Simulation summary

crystal	symmetry	system	method	remark	result	observed
orthorhombic RuMnO4	Cmmm	-	PBE	doubtful	density of states within about 0.2 eV of the Fermi level 0.430 states/eV per atom; spin polarisation near the Fermi level 38.99 %; largest spin moment on one atom 2.380 μB	-
rhombohedral LiSbSe2	R-3m	-	PBE	-	lowest optical phonon at the zone centre (negative if imaginary) 36.88 cm⁻¹	-
monoclinic AgAlB4C4	P2/m	-1% axial strain in the [001] direction	PBE	-	lattice constant a 4.718 Å; lattice constant b 2.768 Å; lattice constant c 7.571 Å; density 3.906 g/cm³; mean distance to the nearest neighbour 1.685 Å; shortest distance from C to its first shell of neighbours 1.543 Å	-
orthorhombic Mn2Fe2Ni	Fmm2	-	PET-OMat-S (machine-learned potential)	-	volume 11.3 Å³/atom	-
tetragonal Ti3NbN4	P4/mmm	+1.2% axial strain in the [110] direction	PBE	-	calculated band gap 0.00 eV	-
trigonal WZrS3Se	P3m1	-2.4% (0001) biaxial strain	r2SCAN+rVV10	doubtful	density of states within about 0.2 eV of the Fermi level 0.192 states/eV per atom	-
cubic TiMo	Pm-3m	-	PBE	-	bulk modulus 173 GPa	-
hexagonal MnRh3B2C2	P-6m2	-	PBEsol	doubtful: it includes the strain energy of another functional's geometry	formation energy 0.03 eV/atom	-
CoTiO3	R-3	+3% biaxial strain in the (10-10) plane	MACE-MPA-0 (machine-learned potential)	-	volume 11.0 Å³/atom	unstrained CoTiO3 (R-3): volume 10.27 Å³/atom (diffraction)
wurtzite MgTe	-	+1% (0001) biaxial strain	LDA	-	energy relative to the unstrained cell 1.152 meV/atom; mean in-plane stress, positive in tension 0.596 GPa	-
monoclinic Pb4S3Se	C2/m	-	SevenNet-l3i5 (machine-learned potential)	without LO-TO splitting	highest zone-center phonon 206 cm-1	-
Ge3C	P3m1	-	r2SCAN+rVV10	-	formation energy 0.57 eV/atom	-
Ta2NbN3	P3	-	PBEsol	-	volume 11.2 Å³/atom	-
Ti2MoPt	Fm-3m	-	PET-OMat-S (machine-learned potential)	-	longitudinal speed of sound in a polycrystal 5.355 km/s; transverse speed of sound in a polycrystal 2.811 km/s; elastic Debye temperature 375.0 K	-
trigonal InScN2	P3m1	in the YScN2 lattice	vdW-DF2	-	hole mass (harmonic mean over directions) 0.463 m_e	-
monoclinic NaFeO2	C2/m	+1.5% (001) biaxial strain	PBE	-	longest distance from O to its first shell of neighbours 2.124 Å; strain normal to the (001) plane -0.800 %	-